DFT results

compound  symmetry  case  method  theoretical E_gap [eV]  experiment
(100)-oriented orthorhombic magnesium germanium nitride surface  -  film thickness 13.7 Å  LDA  1.42  MgGeN2 (Pna21): band gap = 4.28 eV (film, optical transmittance)
palladium thiophosphate (Pd3P2S8)  P-3m1  sheet, layer count 3  HSE06@PBE  2.63  Pd3P2S8 (P-3m1): optical gap = 2.57 eV (nanostructure, 2 layers, UV-Vis absorption onset)